Simulation summary

Calculations on Cr₂O₃ (R3̄c, #167) with revPBE+D3 yield an optical permittivity ε_opt of 9.67. As measured, it has an electronic permittivity of 6.5 (square of refractive index).

With G0W0 from r2SCAN, we obtain for CaI₂ (P3̄m1, #164) (using the r2SCAN-rVV10 relaxed structure) a calculated Eg of 6.1 eV. When it is measured, the band gap is 6.0 eV.

With vdW-DF3-opt2, we obtain for LiGaS₂ (Pna2₁, #33) a cell volume per atom of 20 Å^3/atom. When it is measured, the volume is 20.01 Å³/atom (diffraction).

Calculations on Na2Ti3O7 (P21/m) with RPBE yield a highest Γ-point phonon frequency including LO-TO splitting of 891 cm⁻¹.

Calculations on zincochromite (ZnCr₂O₄) with SCAN yield a C33 of 292 GPa, a C44 of 95.9 GPa and a C66 of 95.9 GPa.

With rVV10, we obtain for Mg₃Al₂Si₃O₁₂ (Ia3̄d, #230) a bulk modulus of 160 GPa. Measurements on Mg3Al2Si3O12 (Ia-3d) find a bulk modulus of 175 GPa (garnet, adiabatic).

With SCAN, we obtain for zinc blende ZnSe a ΔHf of -0.8 eV per atom. When it is measured, the formation enthalpy is -163 kJ/mol (298 K).

With HSE06+D3, we obtain for beta-AgI (P63mc) a bulk modulus of 33 GPa. In experiments on it, the bulk modulus is 24 GPa (β).

With revPBE+D3, we obtain for Mo₃Sb₇ (Im3̄m, #229) a net magnetic moment μ of 0.0 μB/atom.

With r2SCAN meta-GGA, we obtain for Y₃Fe₅O₁₂ garnet a length of lattice vector a of 12.414 angstrom. Experimentally, it has a = 12.38 Å (garnet, undoped).

Calculations on Cs₂W₃O₉(TeO₃) (P6₃, #173) with HSE06 hybrid DFT yield a C33 of 41.3 GPa, a C44 of 14.8 GPa and a C66 of 42.5 GPa.

Calculations on MAX-phase V₂GeC with DFT (PBEsol) yield a bulk modulus of 199 GPa. Experiment gives V2GeC (P63/mmc) a bulk modulus of 165 GPa (MAX phase).

With r2SCANh, we obtain for Ag (Fm-3m) a θ_Debye of 214 K. Experimentally, it has a Debye temperature of 220 K (approximate value).

Calculations on orthorhombic PdGe with DFT (PBEsol) yield a length of lattice vector a of 5.734 angstrom, a unit cell dimension b of 3.556 angstrom and a c lattice constant of 6.208 angstrom. As measured, it has a = 5.782, b = 3.481, c = 6.259 Å (diffraction, on the paper's own axes).

Calculations on NaYbS2 (R-3m) with r2SCAN0 yield a calculated Eg of 4.0 eV. Experimentally, it has a band gap of 2.7 eV (optical absorption).

Calculations on Sr₂Si₅N₈ (Pmn2₁, #31) (at the r2SCAN geometry) with DD-RSH-CAM with spin-orbit coupling yield a calculated Eg of 5.3 eV. In experiments on Sr2Si5N8 (Pmn21), the optical gap is 4.68 eV (at an unstated temperature, by diffuse reflection, on a powder).

With G0W0 from r2SCAN, we obtain for ordoñezite (ZnSb₂O₆) (at the r2SCAN geometry) a calculated Eg of 3.2 eV. Experiment gives it an optical gap of 3.38 eV (the weak onset of a forbidden direct transition, at an unstated temperature, from a Tauc plot, on a single crystal).

Calculations on CuAl2-type FeGe₂ with r2SCAN+rVV10 yield a spin moment at the Fe site of 2.02 μB. Experimentally, FeGe2 (I4/mcm) has an ordered moment of 1 μB (for Fe, 4.2 K, approximate).

Calculations on chalcopyrite CdSnAs₂ with SCAN yield a length of lattice vector a of 6.127 angstrom and a c lattice constant of 12.026 angstrom. In the lab, it shows a = 6.094, c = 11.918 Å (chalcopyrite, x-ray diffraction).

With r2SCAN+D4, we obtain for Li₂GeO₃ (Cmc2₁, #36) (remark: the highest of several in any direction) a Γ-point LO phonon wavenumber of 908 cm⁻¹.

Calculations on wurtzite CdS (P6₃mc, #186) with optB86b-vdW yield a C33 of 88.9 GPa, a C44 of 13.3 GPa and a C66 of 14.6 GPa. Experimentally, it has a C33 of 93.8 GPa, a C44 of 14.9 GPa and a C66 of 16.3 GPa.

With r2SCANh, we obtain for alpha-CuSCN (at the r2SCAN geometry) a calculated Eg of 3.4 eV. As measured, CuSCN (phase not stated) has a band gap of 3.4 eV.

Calculations on rock salt LaTe with vdW-DF2 yield a length of lattice vector a of 6.687 angstrom. When it is measured, a = 6.409 Å (diffraction).

With HSEsol, we obtain for Sc₂Al (P6₃/mmc, #194) a net magnetic moment μ of 0.2 μB/atom.

With HSE06 hybrid DFT, we obtain for Cu3CdTi4O12 (Im-3) (on the r2SCAN+D4 structure) (remark: on the structure from r²SCAN+D4) an optical permittivity ε_opt of 6.00.

Calculations on phenacite-type Ge₃N₄ with HSE06+D3 yield a calculated Eg of 3.9 eV.

Calculations on mullite-type Bi₂Fe₄O₉ with revPBE yield a spin moment at the Fe site of 3.61 μB and a spin moment at the O site of 0.17 μB. Measurements on it find an ordered moment of 3.73 μB (single crystal, for Fe, 15 K, single-crystal neutron diffraction).

Calculations on Ni3P (I-4) with DFT-LDA yield a net magnetic moment μ of 0.0 μB/atom.

Calculations on B1 MgS with DFT (PBEsol) yield a TO phonon frequency at Γ of 242 cm⁻¹. Measurements on MgS (Fm-3m) find a zone-centre TO phonon of 237 cm⁻¹ (NaCl type).

With DFT (PBEsol), we obtain for Nd₂Te₃ (Pnma, #62) a ΔHf of -1.5 eV per atom. In experiments on Nd2Te3 (phase not stated), the formation enthalpy is -1.65 eV/atom (298 K).

With PBE0, we obtain for CuAlTe₂ (I4̄2d, #122) (using the r2SCAN-rVV10 relaxed structure) a calculated Eg of 2.9 eV. As measured, CuAlTe2 (I-42d) has a band gap of 2.06 eV (chalcopyrite, 300 K).

Calculations on zinc-blende GaAs (F-43m) (on the r2SCAN structure) with B3LYP yield a calculated direct band gap of 1.44 eV. As measured, it has a band gap of 1.42 eV (sphalerite, 298 K).